With r2SCAN, we obtain for Hf$_{3}$C$_{2}$N in I4/mmm, no. 139 a phonon contribution to the basal-plane electrical resistivity at room temperature of 12.65 μΩ·cm, a ρ$_{ph}$(300 K) along c of 12.86 μΩ·cm, an e-ph coupling constant of 0.389 and a conduction-electron mean free path at room temperature of 11.75 nm.
With optB88-vdW, we obtain for GeBi$_{4}$Te$_{7}$ in P$\bar{3}$m1, no. 164 a calculated lowest direct bandgap of 0.324 eV. In the lab, it shows a band gap of 0.22 eV (0 K, intrinsic conductivity against temperature).
Calculations on Zr3PdCu2Al3 in P-62m with HSE06 yield a frequency of the lowest Γ-point optical mode (negative values denote imaginary frequencies) of 132.2 cm^-1.
With r2SCAN, we obtain for ZnMg$_{4}$O$_{5}$ in R$\bar{3}$m, no. 166 (at a pressure of 6 GPa) a relative volume change of -3.149 %.
Calculations on PbS2 in P42/mnm with LDA yield a frequency of the lowest Γ-point optical mode (negative values denote imaginary frequencies) of -89.09 cm^-1.
Calculations on molybdenum diphosphide (MoP$_{2}$) in C2/m, no. 12 with r2SCAN yield a resistivity ρ at 300 K of 49.6 μΩ·cm. Experiment gives MoP2 (orthorhombic Cmc21) a resistivity of 25.78 μΩ cm (single crystal, 300 K, four-probe resistivity).
Calculations on Ba3SrTa2O9 in P-3m1 (-1.2% biaxial strain in the (10-10) plane) with PET-OMat-S (machine-learned potential) yield a frequency of the lowest Γ-point optical mode (negative values denote imaginary frequencies) of -90.17 cm^-1.
With PBEsol, we obtain for niobium(V) oxide (Nb$_{2}$O$_{5}$) in C2/m, no. 12 (remark: doubtful: a label or description may not fit the structure that was computed) a lattice parameter a of 8.409 Å, a b-axis lattice constant of 6.729 Å, a cell parameter along the c axis of 5.626 Å, a ρ of 3.596 g/cc, a mean nearest-neighbor separation of 1.857 Å and a β angle of the conventional unit cell of 129.5 deg. Measurements on Nb2O5 (phase not stated) find a density of 4.47 g/cm³ (given as specific gravity).
Calculations on α-IrV (under uniaxial strain of -1% in the [100] direction) with SG4 yield a mean Fermi speed of 2.672 10⁵ m/s, a strain-induced change in total energy of 1.160 meV/atom and a tension-positive uniaxial stress of -2.976 GPa.
With r2SCAN, we obtain for B$_{7}$N$_{2}$P$_{4}$As in R3m, no. 160 (remark: without LO-TO splitting) a highest-frequency Γ mode without LO–TO splitting of 1005 cm^-1.
Calculations on VAu in P2/m with r2SCAN yield a calculated band-gap energy of 0.00 eV.
With DD-RSH-CAM+SOC, we obtain for InSbF$_{6}$ in C2/m, no. 12 (strained +1.5% in shear between [100] and [010]) (remark: doubtful: the cells may differ in a second way, such as a distortion that only some of them made, so their differences needn't come from the stated change) a calculated lowest direct bandgap of 7.073 eV.